Computed values

| Compound | Space group | Functional | Formation energy [eV per atom] | lab value |
|---|---|---|---|---|
| Na2Li2SrP2 | R-3m | r2SCAN+rVV10 | -0.8 | - |
| Li3(N3)Cl2 | C2/m | DFT-r2SCAN | -1.1 | - |
| HfZrN | P3m1 | DFT-PBEsol | -1.3 | - |
| SrPtRh2O6 | C2/c | DFT-r2SCAN | -1.3 | - |
| TaWSi4 | P4/mmm | rev-vdW-DF2 | -0.4 | - |
| Ti3N2H | P-3m1 | DFT-r2SCAN | -1.5 | - |
| B2 YIn | - | DFT-r2SCAN | -0.6 | - |
| RbBeAs | C2/m | DFT-HSE06 | -0.5 | - |
| TiMoB | Cmcm | DFT-r2SCAN | -0.6 | - |
| anti-Th3P4-type La4Sb3 | - | DFT-r2SCAN | -1.3 | formation enthalpy -832.1 kJ/mol (300 K, direct-reaction isoperibol calorimetry) |
| Ba2NCl | R-3m | DFT-r2SCAN | -1.6 | - |
| ZrCu2P2 | P-3m1 | DFT-r2SCAN | -0.8 | - |
| titanium monosilicide (TiSi) | P213 | DFT-PBE | -0.5 | TiSi (Pnma): formation enthalpy -159 kJ/mol |
| ordered Ga0.5Al0.5F3 | R-3 | r2SCAN+rVV10 | -3.4 | - |
| TaFeRu2 | Fm-3m | DFT-r2SCAN | -0.3 | - |
| ordered Sr0.5Ca0.5Be2Si2 | P4/mmm | DFT-r2SCAN | -0.2 | - |
| MgZnSi2O6 | C2/c | DFT-r2SCAN | -2.7 | - |
| Ir2ZnAl | P4/mmm | DFT-PBEsol | -0.6 | - |
| KWO2N | Pbcm | r2SCAN+rVV10 | -1.8 | - |
| Zr3Tc3Si2B | P-62m | DFT-r2SCAN | -0.8 | - |
| LaAuSb | P63/mmc | r2SCAN+rVV10 | -1.0 | - |
| TbNiPdP2 | I-4m2 | DFT-r2SCAN | -1.0 | - |
| wurtzite beryllium monosulfide | - | DFT-HSE06 | -1.2 | BeS (zincblende, F-43m): formation enthalpy -56 kcal/mol (298.15 K, solution calorimetry) |
| CaPbO3 | Pnma | DFT-r2SCAN | -1.9 | - |
| CsScPd5Te2 | P4/mmm | r2SCAN+rVV10 | -0.8 | - |
| Ti3SnC2 | P-3m1 | DFT-r2SCAN | -0.9 | - |
| PdSeS | P212121 | vdW-DF3-opt2 | -0.3 | - |
| Li2OsSi | R-3m | DFT-r2SCAN | -0.3 | - |
| Ba2YPaO6 | R-3 | r2SCAN+rVV10 | -3.7 | - |
| RbHgGeF7 | Cmcm | DFT-r2SCAN | -2.4 | - |
| Rb2Te7 | P4/m | r2SCAN+rVV10 | -0.4 | - |
| Sr6PdPt | P312 | DFT-PBE | -0.4 | - |